K2O (Fm-3m): calculated and measured properties

Density
- calculated, HSE06+D3: 2.58 g/cm³
- calculated, LDA: 2.626 g/cm³
- experiment: 2.32 g/cm³ (cubic, 298 K)

Static dielectric constant
- calculated, LDA: 7.87
- experiment: 16 (at 450 MHz)

Formation energy
- calculated, HSE06+D3: -1.179 eV/atom
- experiment: -363.3 kJ/mol, or -1.255 eV/atom (formation enthalpy, 298 K, Kubaschewski thermochemical tables)